CsGeI3 (space group R3m); r²SCAN; volume per atom 45 Å3/atom; vs experimental value: volume = 42.79 Å³/atom (293 K, diffraction)
L12 ScPt3 (space group Pm-3m); vdW-DF3-opt2; total magnetic moment per atom 0.0 μB per atom